First-principles data

1. Ga<sub>3</sub>PAsSb(11-20) (space group #156), film 6.1 angstroms in thickness: BLYP calculated energy band gap 0.32 eV
2. beta-GaS (space group P63/mmc), sheet, 2 layers: PBE0@PBE calculated energy band gap 3.46 eV [experimental value: GaS (2H hexagonal, P63/mmc): band gap = 2.7 eV (few layers, 5 layers, spectroscopic imaging ellipsometry)]
3. Ta2NbW5C2N6 (space group I4mm): revTPSS calculated energy band gap 0.00 eV
4. Zr<sub>3</sub>NbW<sub>2</sub>N<sub>6</sub> (space group #8): DFT-PBEsol calculated energy band gap 0.00 eV
5. Ti<sub>2</sub>CoAl<sub>3</sub> (space group #99): DFT-PBEsol calculated energy band gap 0.00 eV
6. YIrCoSi<sub>2</sub>(100) (space group #119), film 7.9 angstroms in thickness: DFT-PBE calculated energy band gap 0.00 eV
7. heazlewoodite (Ni<sub>3</sub>S<sub>2</sub>), (10-11) surface, film 12.2 angstroms in thickness: DFT-PBEsol calculated energy band gap 0.00 eV [experimental value: bulk Ni3S2 (R32): band gap = 0 eV (a metal, no gap)]
8. Si<sub>3</sub>P<sub>4</sub> (space group #176): optB86b-vdW (remark: doubtful: so small a gap may close between the k-points) calculated energy band gap 0.03 eV
9. BiSbTe<sub>3</sub> (space group #11), atomically thin sheet, 2-layer-thick film: HSE06@PBE calculated energy band gap 0.71 eV
10. Te, (0001)-oriented film, thickness ≈ 14 Å: HSEsol calculated energy band gap 0.00 eV
11. Sn<sub>4</sub>S<sub>6</sub>TeSe (space group #8): PBE+D3 calculated energy band gap 0.32 eV
12. GeSiO4 (space group P-421m), (100) surface, 8.7 Å film: HSE06@PBE calculated energy band gap 4.65 eV
13. hexagonal ZnS(10-10), film 6.6 angstroms in thickness: HSE06@PBE calculated energy band gap 3.58 eV [experimental value: bulk ZnS (2H, P63mc): band gap = 3.91 eV (2 K, gap at Gamma)]
14. Y<sub>4</sub>Ga<sub>3</sub>AlN<sub>8</sub> (space group #6): DFT (LDA) calculated energy band gap 1.00 eV
15. Al2BN3 (space group Cmc21), (100) surface, 4.5 Å film: PBE0@PBE calculated energy band gap 3.60 eV
16. Cd2ZnSeTe2 (space group Imm2): PBE0@PBE calculated energy band gap 2.00 eV
17. TaVRu<sub>2</sub>(110) (space group #123), film 8.3 angstroms in thickness: DFT-PBE calculated energy band gap 0.00 eV
18. Co<sub>2</sub>PtSi<sub>6</sub>(10-10) (space group #164), film 9.9 angstroms in thickness: DFT (r2SCAN) calculated energy band gap 0.00 eV
19. ScInN<sub>2</sub> (space group #123): hybrid DFT (HSE06) calculated energy band gap 1.67 eV
20. B20 RhSi (space group #198): hybrid DFT (HSE06) calculated energy band gap 0.00 eV
21. SiGe(11-20) (space group #156), hydrogen-terminated film, 6.0 Å thick: DFT-PBE calculated energy band gap 1.52 eV [experimental value: Si0.5Ge0.5 (alloy, amorphous): optical gap = 1.45 eV (film, hydrogenated a-Si,Ge:H, about 50 at.% Ge, glow discharge, Tauc plot)]
22. CdHgSSe (space group R3m), (11-20) surface, 6.4 Å film: DFT-PBEsol calculated energy band gap 1.08 eV
23. rutile (TiO<sub>2</sub>): hybrid DFT (HSE06) calculated energy band gap 3.39 eV [experimental value: band gap = 3.0 eV (rutile)]
24. ZnSiSb2 (space group P3m1), (11-20) surface, 6.5 Å film: DFT (LDA) calculated energy band gap 0.00 eV